Simulation summary

The point defect Mo$_{Ag}$ in silver aluminum telluride (AgAlTe$_{2}$) (space group I-42d, tetragonal) (sublattice concentration 1/8) was studied in HSE, where its calculated largest spacing between adjacent energy levels near the Fermi level equals 1.154 eV, its calculated gap between the highest occupied and lowest unoccupied levels equals 1.154 eV, its net spin magnetic moment per cell equals 5 μ_B and its maximum site-projected spin moment equals 3.610 μ_B. Measurements on undoped AgAlTe2 (I-42d) find a band gap of 2.27 eV (300 K, room-temperature measurement quoted from Tell et al.). CaPtSi (space group P2$_{1}$/c, monoclinic) was studied in GGA-PBEsol, where its electronic density of states near the Fermi level (within about 0.4 eV) equals 0.295 states/eV per atom.